First-principles data

Compound & Space group & Case & Method & Remark & Result & observed \\
\hline
CoCu$_{2}$SiTe$_{4}$ & I$\bar{4}$2m, No. 121 & - & r²SCAN & not the ground state & mass density 5.785 g/cm^3; avg. NN distance r$_{NN}$ 2.557 Å; unit-cell parameter a 5.937 Å; cell parameter along the c axis 11.80 Å; mean distance d$_{avg}$ of the 4 nearest atoms from the Co site 2.597 Å & - \\
SnBr$_{2}$ & Pnma, No. 62 & -1.5% uniaxial strain along [001] & rev-vdW-DF2 & - & computed E$_{g}$^dir 2.421 eV & unstrained SnBr2 (Pnma): band gap = 3.4 eV (powder, 300 K, diffuse reflectance) \\
Bi2TlS4Cl & C2/m & at 1.5 GPa & r²SCAN & - & volume 23.6 Å3/atom & - \\
Mn$_{2}$Lu$_{2}$O$_{3}$Se$_{2}$ & I4/mmm, No. 139 & - & HSE06 & not the ground state & magnetization M 1.11 Bohr magnetons per atom & - \\
RhNiKCl$_{6}$ & P$\bar{3}$1c, No. 163 & - & r²SCAN & doubtful: it includes the strain energy of another functional's geometry & energy difference ΔE with respect to the P312 ordered configuration -1.101 meV per atom & - \\
BiSc$_{2}$Y$_{2}$Te$_{3}$ & Cmmm, No. 65 & - & HSE06 & - & volume 27.7 Å3/atom & - \\
ScB3N4 & Amm2 & Ima2 order & OFR2 & doubtful: a label or description may not fit the structure that was computed & k at 193 nm 1.149 & - \\
PtBa$_{4}$SeI$_{2}$ & P2/m, No. 10 & on the lattice of Ba4PtSI2 & mBEEF & - & computed band gap 0.00 eV & - \\
Ga$_{4}$BPAs$_{4}$ & Imm2, No. 44 & +1% biaxial strain in the (100) plane & PBE0 & - & computed E$_{g}$^dir 1.659 eV & - \\
Bi$_{2}$Zn$_{2}$Ba & I4/mmm, No. 139 & - & HSE06 & - & near-Fermi-level density of states (DOS, window half-width ≈ 0.2 eV) 0.216 states/eV per atom & - \\
SnCu$_{3}$Pt$_{4}$ & I4/mmm, No. 139 & - & LDA (VWN) & - & near-Fermi-level density of states (DOS, window half-width ≈ 0.2 eV) 0.344 states/eV per atom & - \\
Ga$_{2}$PdNiZr$_{8}$ & P422, No. 89 & - & HSE06 & - & volume 19.8 Å3/atom & - \\
Zn$_{4}$HgCd$_{3}$Se$_{8}$ & R3m, No. 160 & at 1.5 GPa & PBEsol & - & computed E$_{g}$^dir 0.170 eV & - \\
Heusler GaFeCo$_{2}$ & - & - & HSEsol & - & volume 11.3 Å3/atom & volume = 11.80 Å³/atom (diffraction) \\
Be4FePb & F-43m & - & AM05 & - & Poisson's ratio (Hill) 0.366; longitudinal wave velocity of the polycrystalline aggregate 4.821 km/s; isotropic aggregate V$_{S}$ 2.217 km/s; elastic-constant Debye temperature T$_{D}$ 338.8 K & - \\
AuIrMo & P2$_{1}$/m, No. 11 & - & MACE-MPA-0 (machine-learned potential) & - & frequency of the lowest Γ-point optical mode (negative values denote imaginary frequencies) 71.06 cm^-1 & - \\